First-principles data

compound	symmetry	functional	volume per atom [Å³/atom]	measured
Y6Ag5Tl	Cmmm	DFT (r2SCAN)	24	-
1T-hafnium disulphide	-	vdW-DF3-opt2	22	-
YAgBi2	P4/nmm	r2SCAN+rVV10	26	-
wurtzite CdS	P63mc	HSE06+D3	25	volume = 25.12 Å³/atom (diffraction)
ordered BeSnAs0.5P1.5	C2	HSEsol	20	-
ordered CdGeAs1.5P0.5	C2	DFT (r2SCAN)	25	-
Cu23PdO24	P-1	r2SCAN+U	11	-
Na6O(SO4)2	Fm-3m	r2SCAN+rVV10	13	-